Calculated properties

HfTi2Se6 (P-31m); r2SCAN+rVV10; ΔE_f: -1.38 eV atom⁻¹
CsKNaP (P-3m1); MACE-MPA-0 (machine-learned potential); Voigt–Reuss–Hill shear modulus: 8.84 GPa; VRH Young's modulus: 21.83 GPa; elastic stiffness c11: 34.76 GPa; elastic stiffness c12: 9.73 GPa; elastic stiffness c13: 6.62 GPa; elastic stiffness c33: 16.79 GPa
YRu2P2 (I4/mmm), +3.38% shear strain between [100] and [001]; r2SCAN meta-GGA (remark: without LO-TO splitting); highest phonon wavenumber at q = 0 (without LO–TO splitting): 416 1/cm
Al4AsGa2Sb5 (P3m1); r2SCAN meta-GGA (remark: without LO-TO splitting); highest phonon wavenumber at q = 0 (without LO–TO splitting): 356 1/cm
AuGa3Mg3Pt2 (P-62m); GGA-PBEsol (remark: without LO-TO splitting); highest phonon wavenumber at q = 0 (without LO–TO splitting): 244 1/cm
Cu2ZnSnS4 (I-42m); r2SCAN meta-GGA; lowest q = 0 optical phonon frequency ν_opt (minus sign if imaginary): 75.28 1/cm; average κ_L at 300 K: 9.809 W/mK; in-plane (⊥ c) lattice thermal conductivity at 300 K: 10.05 W/mK; c-axis κ_lat at 300 K: 9.331 W/mK; direction-averaged lattice contribution to the thermal conductivity at 300 K with every element isotopically pure: 9.937 W/mK; vs measured: thermal conductivity 3 W/(m K) (300 K, measured total conductivity of a poor electrical conductor)
B5N3PAs (Imm2), +0.75% shear strain between [001] and [100]; PET-OMAD-S (machine-learned potential); lowest q = 0 optical phonon frequency ν_opt (minus sign if imaginary): 149.2 1/cm
3R-InSe, -3% uniaxial strain parallel to [1-100]; CHGNet 0.3.0+D3(BJ) (machine-learned potential); ΔE vs. the undeformed cell: 1.292 meV per atom; applied uniaxial stress (σ > 0 for tension): -0.439 GPa
In3CrNi2O6 (C2/m); GGA-PBEsol; calculated band gap: 0.00 eV
eta-N2Ti3 (R-3m), under an applied pressure of 4.5 GPa; PET-MAD-S 1.6 (machine-learned potential) (remark: without LO-TO splitting); highest phonon wavenumber at q = 0 (without LO–TO splitting): 562 1/cm
Cu2S2Se2SnZn (Pmn21); mTASK; effective mass of electrons: 0.15 m_e
SbSc2Te (R3m); PET-MAD-S 1.6 (machine-learned potential); atomic volume: 26.0 Å^3/atom
ordered Mg0.5Cd0.5PtIn (P-4m2), ε_biax = +2% in the (001) plane; HSEsol (remark: doubtful); ΔE vs. the undeformed cell: 4.933 meV per atom
PbS4Sr2 (P21/m), at the lattice parameters of Sr2GeS4; GGA-PBEsol (remark: doubtful); mean electronic dielectric constant ε_∞: 7.306; n_∞ (orientational average): 2.703
ordered Cd0.2Hg0.8S0.2Se0.8 (I-4m2); r2SCAN+rVV10; ΔE_f: -0.33 eV atom⁻¹
Au4Cu (I4/mmm); GGA-PBEsol; ρ(300 K): 2.9 μΩ cm
ordered In0.5GaAl0.5NAs (Pm); r2SCAN meta-GGA; DOS within ~0.2 eV of E_F: 0.122 states/eV per atom
Pt6ZnGa (Cmmm); HSE06 hybrid DFT; DOS within ~0.4 eV of E_F: 0.697 states/eV per atom; highest phonon frequency at q = 0 for the cell used in the calculation: 193.7 1/cm
HfS3 (P21/m), +2% uniaxial strain parallel to [100]; MS2; calculated band gap: 1.28 eV; vs measured: unstrained HfS3 (ZrSe3 type, P21/m): optical gap 1.95 eV (diffuse reflectance spectroscopy)
CsCl-type CoFe, ε_biax = +1.2% in the (110) plane; MACE-MPA-0 (machine-learned potential); lowest q = 0 optical phonon frequency ν_opt (minus sign if imaginary): 210.8 1/cm
Mg2Rh3Sc2 (R-3m); HSE06 hybrid DFT; DOS within ~0.2 eV of E_F: 0.325 states/eV per atom
CuMoNb2Ru4 (P4/mmm), at the lattice parameters of Nb2MoRu4Ag; HSE06 hybrid DFT; calculated band gap: 0.00 eV
Bi2Mg4O (I4/mmm); GGA-PBEsol (remark: without LO-TO splitting); highest phonon wavenumber at q = 0 (without LO–TO splitting): 340 1/cm
Y2GeMoO8 (I-4); DD-RSH-CAM; calculated band gap: 5.30 eV
AlO2SY (P4mm); rSCAN; calculated band gap: 4.01 eV
Nb5Pd (Cmmm), ε_biax = -2% in the (010) plane; r2SCAN meta-GGA; lowest q = 0 optical phonon frequency ν_opt (minus sign if imaginary): 114.0 1/cm
monoclinic NO2 (P21/c), under an applied pressure of 2 GPa; HSE06+D3; calculated minimum vertical band gap: 4.315 eV
TaTi2W3 (Cmmm); GGA-PBEsol; atomic volume: 15.9 Å^3/atom
Cd2HgO6Zn3 (P3m1), at the lattice parameters of Mg2HgZn3O6; HSE06 hybrid DFT; calculated minimum vertical band gap: 0.429 eV
CaSnSeO6 (P312); DFT-LDA (remark: without LO-TO splitting); highest phonon wavenumber at q = 0 (without LO–TO splitting): 679 1/cm
Pd2Ta (Cmcm), ε_biax = +1.6% in the (001) plane; MACE-MPA-0 (machine-learned potential) (remark: doubtful); lowest q = 0 optical phonon frequency ν_opt (minus sign if imaginary): 117.7 1/cm
GaNaSTe (P-3m1); r2SCAN+D3(BJ); lowest q = 0 optical phonon frequency ν_opt (minus sign if imaginary): -30.49 1/cm